- Sc5PdIn4 (P4/mmm): HISS (remark: doubtful: the average over energy may be far from the value at the Fermi level itself, and can even change the other way) density of states within about 0.2 eV of the Fermi energy 0.477 states/eV per atom
- Sc4AsSe4 (C2/m): GGA-PBEsol bulk elastic modulus 65 GPa
- Mg₂Pb₃GeSn₂S₈ (C2/m, monoclinic): HSE06 hybrid DFT V/N 23.1 A^3/atom
- Ni₂NbZrSi₄ (P4mm, tetragonal): BLYP density of states within about 0.2 eV of the Fermi energy 0.701 states/eV per atom
- AgCuCe₂O₂S₂ (P2₁/m, monoclinic): GGA-PBEsol formation energy -1.95 eV/atom
- RhAuCd2In2 (P4/mmm): MACE-MPA-0 (machine-learned potential) formation energy -0.19 eV/atom
- Sn₂InAg₉ (P6̄m2, hexagonal): GGA-PBEsol V/N 18.6 A^3/atom
- Co7In (Fm-3m), at 7.5 GPa: MN15-L density of states within about 0.2 eV of the Fermi energy 1.263 states/eV per atom, spin polarization near the Fermi level -79.34 %, maximum site-projected spin moment 1.968 Bohr magnetons
- CuNb13O33 (C2/m): HSE06 hybrid DFT d_min(Cu–first shell) 1.817 Å, longest Cu–neighbour distance in the first coordination sphere 1.817 Å
- MnGeCl₄ (C2/m, monoclinic): rVV10 formation energy -1.12 eV/atom
- C15 ScIr2 (Fd-3m): CHGNet 0.3.0 (machine-learned potential) V/N 17.0 A^3/atom [measured: volume 16.53 Å³/atom (diffraction)]
- 1T-NbSe₂: vdW-DF3-opt2 bulk elastic modulus 45 GPa [measured: NbSe2 (P63/mmc): bulk modulus 41 GPa]
- Bi₂ZrHf₃P₂ (P3m1, trigonal): GGA-PBEsol formation energy -0.93 eV/atom
- CaB₂Se₄ (I4/m, tetragonal), on the lattice of CaB2S4: RS-DDH calculated min. direct gap 2.952 eV
- Sc4SnSe3 (Cmmm): r2SCAN meta-GGA V/N 21.7 A^3/atom
- Nb₆Ti₇Li₂O₃₀ (P3, trigonal): HSE06 hybrid DFT (remark: doubtful) CBM effective mass 1.90 m0
- CoBa₂B₂O₆ (R3̄m, rhombohedral), +3.6% biaxial strain in the (0001) plane, other dimensions held: mBEEF (remark: doubtful: the average over energy may be far from the value at the Fermi level itself, and can even change the other way) density of states within about 0.4 eV of the Fermi energy 0.254 states/eV per atom
- CuRuCa₂O₆ (R3, rhombohedral): MACE-MPA-0 (machine-learned potential) formation energy -1.81 eV/atom
- GeSi₄C (P3m1, trigonal): HSE06 hybrid DFT (remark: doubtful: it includes the strain energy of another functional's geometry) formation energy 0.43 eV/atom
- Ru₅Ge₂Si₃ (P2/m, monoclinic): WC (remark: doubtful: it includes the strain energy of another functional's geometry) formation energy -0.51 eV/atom
- B₄NP₂As (Pmm2, orthorhombic), at 2 GPa: rev-vdW-DF2 V/N 13.7 A^3/atom
- Sn₂Hg₂AsSb₃ (Cm, monoclinic): HSE06 hybrid DFT (remark: doubtful: it includes the strain energy of another functional's geometry) formation energy 0.01 eV/atom
- FeCuBr₂I₂ (P1, triclinic): PET-OMat-S (machine-learned potential) V/N 35.9 A^3/atom
- Ti₄Sn₃SrO₁₂ (Amm2, orthorhombic), -1.5% uniaxial strain along [010], other dimensions held: r2SCAN meta-GGA strain energy per atom 2.217 meV atom⁻¹, σ (uniaxial, tension positive) -3.104 GPa